DFT results

## MgCdSSe in R3m, +2.25% uniaxial strain along [11-20], other dimensions held
DFT (PBEsol) results
m_h* (harmonic average over directions): 0.405 mₑ
ΔE vs. the undeformed cell: 2.948 meV atom⁻¹
tension-positive uniaxial stress: 1.799 GPa

## trigonal Ga₂InP₃ in P3m1
DFT-LDA results
calculated minimum direct energy gap: 0.973 eV

## trigonal ordered WS₁.₇₅Se₀.₂₅ in P3m1, uniaxial [112̄0] strain of -1%
rev-vdW-DF2 results
m_h* (harmonic average over directions): 0.932 mₑ
ΔE vs. the undeformed cell: 1.371 meV atom⁻¹
tension-positive uniaxial stress: -2.329 GPa

## rhombohedral ordered CdS₀.₆Se₀.₄ in R3m
PET-OMAD-S+D3(BJ) (machine-learned potential) results
remark: without LO-TO splitting
highest-frequency Γ mode without LO–TO splitting: 301 cm⁻¹

## L12 Fe3Pd in Pm-3m
MS2 results
magnetization M: 2.2 Bohr magnetons per atom

## rhombohedral InCuI₄ in R3̄m
optB88-vdW results
formation energy per atom: -0.6 eV/atom

## CaLi5 in P6/mmm
DFT (PBE) results
calculated band-gap energy: 0.0 eV

## tetragonal iridium dioxide in P4₂/mnm, +2% (110) biaxial strain
DFT (PBEsol) results
density of states N(E) averaged over approximately E_F ± 0.2 eV: 0.506 states/eV per atom
ΔE vs. the undeformed cell: 18.21 meV atom⁻¹
mean biaxial stress (tension positive): 13.50 GPa

## W3Mo5N8 in P-6m2
PET-OMAD-S (machine-learned potential) results
remark: without LO-TO splitting
highest-frequency Γ mode without LO–TO splitting: 619 cm⁻¹

## orthorhombic bismuth trisulfide in Pnma, at the lattice parameters of Bi₂Se₃
DFT (PBE) results
m_h* (harmonic average over directions): 1.093 mₑ

## SiC2 in P-3m1, -0.5% biaxial strain in the (0001) plane
Tersoff (force field) results
V/N: 9 A^3/atom

## trigonal NbSi₂C₂Sn in P3m1
rev-vdW-DF2 results
density of states N(E) averaged over approximately E_F ± 0.2 eV: 0.670 states/eV per atom

## lithium niobite (LiNbO₂), -2% (112̄0) biaxial strain
DFT (PBEsol) results
static dielectric constant κ: 14

## RbFeCl3 in P63/mmc, +2% biaxial strain in the (0001) plane, other dimensions held
HSEsol results
magnetization M: 0.8 Bohr magnetons per atom

## MoNbS₄, nanosheet, uniaxial strain of +1% in the sheet plane, transverse to the shortest primitive vector
r2SCAN meta-GGA results
E_vac − E_F: 6.2 eV

## hexagonal-diamond germanium
PET-MAD-S 1.6 (machine-learned potential) results
second-order elastic constant C44: 30.95 GPa

## monoclinic ordered MoS₀.₂₅Se₁.₇₅ in Pm, -1.5% (001) biaxial strain
rev-vdW-DF2 results
remark: doubtful
m_e*: 0.51 mₑ

## In3PAs2 in I-4m2
r2SCAN+rVV10 results
V/N: 27 A^3/atom

## tetragonal TlAgTe₂ in I4̄m2
r2SCAN meta-GGA results
length of lattice vector a: 3.582 Å
c-axis length: 18.69 Å
density ρ: 7.860 g/cc
nearest-neighbor distance averaged over all atoms: 2.990 Å
measured: a = 3.92, c = 15.22 Å (298 K)

## monoclinic ordered SnS₁.₂₅Se₀.₇₅ in Cm, -2.4% (001) biaxial strain
DFT (PBEsol) results
longest Sn–neighbour distance in the first coordination sphere: 2.691 Å
ε_zz (z normal to the (001) plane): 1.020 %

## Sr2HfTiO6 in Amm2, -0.75% biaxial strain in the (001) plane
DFT (PBE) results
m_e*: 1.90 mₑ

## trigonal NiPtCoFe₃ in P3m1
r2SCAN meta-GGA results
density of states N(E) averaged over approximately E_F ± 0.2 eV: 0.589 states/eV per atom
spin polarization near the Fermi level: -58.30 %
highest spin magnetic moment among all atomic sites: 2.881 μB

## Pb₂Hg₃SiCl₁₈, nanosheet
DFT (PBEsol) results
ionization potential: 7.4 eV

## BaSrZr2O6 in P4/mmm
DFT (PBEsol) results
ΔE vs. Amm2 order: 2.315 meV atom⁻¹

## hexagonal InAu₂ in P6₃/mmc
DFT (PBE) results
formation energy per atom: -0.1 eV/atom

## rhombohedral Ga₇P₄As₃ in R3m
PET-OMat-S (machine-learned potential) results
G_VRH: 43.63 GPa
Young's modulus E in the Hill approximation: 107.6 GPa
second-order elastic constant C11: 131.9 GPa
second-order elastic constant C12: 38.35 GPa
second-order elastic constant C13: 29.88 GPa
second-order elastic constant C33: 143.8 GPa

## rhombohedral Cu₇Mo₆ in R3̄m
DFT-LDA results
density of states N(E) averaged over approximately E_F ± 0.4 eV: 0.797 states/eV per atom

## orthorhombic ordered Ga₀.₈Al₀.₂P in Imm2, -1.5% (010) biaxial strain
DFT (PBE) results
longest Al–neighbour distance in the first coordination sphere: 2.373 Å
ε_zz (z normal to the (010) plane): 0.843 %

## rhombohedral SnSb₂O₆ in R3, uniaxial ε_[112̄0] = +1.5%, ε_⊥ = 0
DFT-LDA results
remark: doubtful
m_h* (harmonic average over directions): 2.377 mₑ

## hexagonal molybdenum monophosphide in P6̄m2, under 4.5 GPa
DFT (PBEsol) results
calculated band-gap energy: 0.0 eV
measured: MoP (P-6m2) at ambient pressure: band gap = 0 eV (a metal, no gap)

## RbKO in P4/nmm
r2SCAN meta-GGA results
calculated minimum direct energy gap: 1.994 eV

## trigonal Pb₂TlIr₂ in P3̄m1, uniaxial [0001] strain of +2.4%
DFT (PBEsol) results
average lateral strain: -1.058 %